r²SCAN run on CsLiHfS3 (Cmcm, orthorhombic) finished: volume = 24.3 Å³/atom
r²SCAN run on Cs2LuF5 (I-4m2, tetragonal) finished: volume = 23.1 Å³/atom
r²SCAN run on cubic BaCl2 (Fm-3m, cubic) finished: volume = 33.0 Å³/atom; vs observed: volume 32.95 Å³/atom (diffraction)
r²SCAN run on Rh4Ir3P4 (P-6m2, hexagonal) finished: volume = 13.6 Å³/atom